Calculated properties

compound & space group & system & theory & remark & result & observed \\
\hline
LaY2ScIn4 & R-3m & neutral In-on-Y antisite, 32-atom cell, from the pure elements & r2SCAN meta-GGA & - & ΔE$_f$ 0.48 eV & - \\
monoclinic wolframite scandium niobate & - & lead on the niobium site, 1 of 4 replaced & r2SCAN meta-GGA & - & computed max. energy gap near E$_F$ 3.094 eV; computed energy gap between occupied and unoccupied states 0.000 eV & undoped ScNbO4 (monoclinic wolframite-type, P2/c): band gap = 4.8 eV (powder, UV-vis diffuse reflectance) \\
Ga5 Pd1 Rh4(101) surface & P4/mmm, #123 & film thickness 11.6 Å & r2SCAN meta-GGA & - & vacuum work function 4.08 eV & - \\
Cl4 H1 Na5(100) surface & I4/mmm, #139 & film thickness 3.9 Å & HSE06 hybrid DFT & - & computed band gap 4.56 eV & - \\
As1 Cr1 Rh1(10$\bar{1}$0) surface & P$\bar{6}$2m, #189 & film thickness 5.5 Å & AM05 & not the ground state & net magnetization 1.23 Bohr magnetons per atom & - \\
Ca2GaAl & Cmcm & In substituting for Al, 1 in 8 & r2SCAN-L & - & D(E) averaged from about 0.4 eV below to about 0.4 eV above E$_F$ 0.604 states/eV per atom & - \\
ordered Mg$_{0.5}$Hg$_{0.5}$S & Cm, #8 & - & r2SCAN meta-GGA & - & formation energy per atom -0.92 eV/atom & - \\
LiNbO3-type ZnTiO3 & R3c & Ag substituting for Zn, 12.5% Ag & DFT (PBEsol) & - & M$_{tot}$ per cell 1 μ_B; maximum spin magnetic moment on a single atom 0.391 μ_B & - \\